First-principles data

crystal & symmetry & system & functional & remark & result & expt. \\
\hline
tetragonal Hf₂RhPt₃ & P4mm, no. 99 & using the Hf₂RhAu₃ cell parameters & r²SCAN-L & - & theoretical Eg 0.0 eV & - \\
Ca2LaTaO6 & R-3 & - & B3LYP & - & theoretical Eg 5.7 eV & - \\
Sn3Ge2Si & Imm2 & - & PBEsol & - & modulus of rigidity (Hill average) 33.31 GPa; Hill-averaged Young's modulus 83.20 GPa; ν_VRH 0.249; Vickers hardness predicted by an empirical model 5.030 GPa; isotropic aggregate VP 4.351 km/s; transverse acoustic velocity vT in polycrystalline form 2.516 km/s & - \\
B33 NiTi & Cmcm, no. 63 & under biaxial strain of -1.5% in the (001) plane & r²SCAN & - & maximum distance from Ni to its first-shell neighbors 2.854 Å; (001) out-of-plane strain 1.662 % & - \\
zircon-type yttrium vanadate & - & - & RPA@r²SCAN & - & E_f -3.2 eV per atom & - \\
monoclinic Mn₂W & C2/m, no. 12 & - & PBEsol & - & density of electronic states g(E) within roughly 0.2 eV on either side of the Fermi level 1.109 states/eV per atom; spin polarisation of the electronic states near the Fermi level 46.03 %; largest single-site spin moment (m_max) 1.796 μB & - \\
monoclinic Cs₂OsO₂F₄ & C2/m, no. 12 & - & HSE06 & - & theoretical Eg 3.2 eV & - \\
monoclinic HfZrV₁₀ & C2/m, no. 12 & under biaxial strain of -0.8% in the (001) plane & r²SCAN & - & maximum distance from Zr to its first-shell neighbors 3.126 Å; (001) out-of-plane strain 1.168 % & - \\
trigonal VTiSiC₃ & P3m1, no. 156 & sheared by +3.6% between the [112̄0] and [11̄00] axes & r²SCAN & - & density of electronic states g(E) within roughly 0.2 eV on either side of the Fermi level 0.395 states/eV per atom; strain energy per atom 5.180 meV atom⁻¹; shear stress σs 3.999 GPa & - \\
half-Heusler TiIrAs & - & - & PBEsol & - & lowest Γ-point phonon frequency excluding acoustic modes (imaginary reported as negative) 205.1 1/cm; birefringence Δn (ne − no) 0.000 & - \\
CuAg2C3N3Se3 & Cm & - & LDA & - & direction-averaged hole mass mh (harmonic mean) 0.461 m_0 & - \\
monoclinic HgZnSeS & Cc, no. 9 & -2.4% uniaxial deformation along [010] & HSE06 & without LO-TO splitting & ω_max(Γ) 302 1/cm & - \\
cubic NiCuTe & F4̄3m, no. 216 & -3% (001) biaxial strain, out-of-plane dimension fixed & HISS+SOC & without LO-TO splitting & ω_max(Γ) 257 1/cm & - \\
monoclinic Ti₇MnGe₄ & C2/m, no. 12 & - & PBEsol & - & a-axis lattice constant 5.079 Å; b lattice parameter 14.09 Å; lattice parameter c 5.089 Å; mass per unit volume 6.230 g/cm3; ⟨dNN⟩ 2.553 Å; lattice parameter β (conventional cell) 94.96 deg & - \\
MgMnCo4Au2N2 & I4/mmm & - & HISS & - & density of electronic states g(E) within roughly 0.2 eV on either side of the Fermi level 0.281 states/eV per atom; spin polarisation of the electronic states near the Fermi level -33.26 %; largest single-site spin moment (m_max) 3.630 μB & - \\
KLiZnO2 & P3m1 & - & MACE-MPA-0 (machine-learned potential) & - & E_f -1.6 eV per atom & - \\
tetragonal BaAuSiGe₂ & I4mm, no. 107 & - & PBEsol & - & ρλ product along [001] 57.28 10⁻¹⁶ Ω m² & - \\
cubic Ta₃S & Pm3̄n, no. 223 & - & PBEsol & - & density of electronic states g(E) within roughly 0.4 eV on either side of the Fermi level 0.499 states/eV per atom; maximum zone-centre phonon frequency ω_max of the modelled cell 265.6 1/cm & - \\
monoclinic Sr₅MgO₆ & C2/m, no. 12 & under biaxial strain of +1% in the (100) plane & r²SCAN & - & a-axis lattice constant 6.134 Å; b lattice parameter 10.80 Å; lattice parameter c 6.200 Å; mass per unit volume 4.796 g/cm3; ⟨dNN⟩ 2.431 Å; shortest Sr nearest-neighbour distance 2.501 Å & - \\
monoclinic Cs₂Na₃H₅ & C2/m, no. 12 & - & PET-MAD-S 1.6 (machine-learned potential) & - & lowest Γ-point phonon frequency excluding acoustic modes (imaginary reported as negative) 49.31 1/cm & - \\
monoclinic Mn₄SSe₃ & Cm, no. 8 & using the Zn₄SSe₃ cell parameters & HSE06 & - & largest single-site spin moment (m_max) 4.496 μB & - \\
orthorhombic Cs₃TaO₂S₂ & Imm2, no. 44 & external pressure of 2 GPa & r²SCAN & - & theoretical smallest direct gap 3.879 eV & - \\
trigonal AuCu₄In & P3m1, no. 156 & - & PBEsol & - & direction-averaged Drude plasma frequency 6.904 eV; intraband plasma frequency ωp (E ∥ ab) 6.731 eV; Drude plasma energy ħω_p along the c axis 7.238 eV; orientationally averaged ρλ figure of merit 10.15 10⁻¹⁶ Ω m²; basal-plane ρλ 10.04 10⁻¹⁶ Ω m²; ρλ product along [001] 10.37 10⁻¹⁶ Ω m² & - \\
monoclinic Ga₅P₃As₂ & C2, no. 5 & - & PBEsol & - & volume 21 Å^3/atom & - \\
In7PSb6 & I-4m2 & - & SevenNet-0 (machine-learned potential) & without LO-TO splitting & ω_max(Γ) 253 1/cm & - \\
tetragonal ZrMo & P4/nmm, no. 129 & - & HSE06 & doubtful & ⟨vF⟩ 4.362 10⁵ m/s & - \\
tetragonal WNi₂Cu & P4/mmm, no. 123 & - & MACE-MPA-0 (machine-learned potential) & - & lowest Γ-point phonon frequency excluding acoustic modes (imaginary reported as negative) 107.8 1/cm & - \\
hexagonal TeAsCl & P6₃mc, no. 186 & - & LDA & - & volume 25 Å^3/atom & - \\
orthorhombic TaMnIrNi & Pmmm, no. 47 & - & r²SCAN+rVV10 & - & net spin moment 0.7 μB/atom & - \\
cubic MgScPdSn & F4̄3m, no. 216 & - & PET-OMAD-S (machine-learned potential) & - & volume 19 Å^3/atom & - \\
monoclinic dibismuth tetroxide (BiO₂) & C2/c, no. 15 & - & r²SCAN+D4 & - & theoretical Eg 1.7 eV & band gap = 2.0 eV (powder) \\
trigonal Mo₂ZrCN₂ & P3m1, no. 156 & - & TPSS & - & density of electronic states g(E) within roughly 0.2 eV on either side of the Fermi level 0.503 states/eV per atom & - \\